Calculated properties

## C40 VSi2(0001) slab, 12.6 Å film
BLYP results
total magnetic moment per atom: 0.15 μB per atom

## TaVSn2S6TeSe (space group P3m1)
r2SCAN results
total magnetic moment per atom: 0.10 μB per atom

## L10 NiFe(110) slab, 14.0 Å film
WC results
total magnetic moment per atom: 1.63 μB per atom

## monoclinic PdPt2Co3O6(010) slab (space group C2/m, #12), 4.2 Å film
LDA results
total magnetic moment per atom: 0.27 μB per atom

## MnPSe3, sheet
HSEsol results
remark: not the ground state
total magnetic moment per atom: 1.00 μB per atom

## MnP2SnSe4S2, sheet
r2SCAN results
total magnetic moment per atom: 0.50 μB per atom

## Fe2CoNi (space group P4/mmm)
LDA results
total magnetic moment per atom: 1.85 μB per atom

## trigonal FeCoNi (space group P3m1, #156)
PBEsol results
total magnetic moment per atom: 1.53 μB per atom
lab value: Fe0.3333Co0.3333Ni0.3333 (alloy, Fm-3m): saturation moment per atom = 1.7 μB (5 K, SQUID magnetometry)

## monoclinic MnCoSb4 (space group P2/m, #10)
PBEsol results
total magnetic moment per atom: 0.31 μB per atom

## orthorhombic FePdNi(010) slab (space group Imm2, #44), 8.8 Å film
WC results
total magnetic moment per atom: 1.32 μB per atom

## hcp Ni
WC results
total magnetic moment per atom: 0.61 μB per atom
lab value: Ni (Fm-3m): saturation moment per atom = 0.6 μB (bulk)

## Mn2GaSi (space group Pmn21)
PBE results
remark: doubtful
total magnetic moment per atom: 1.06 μB per atom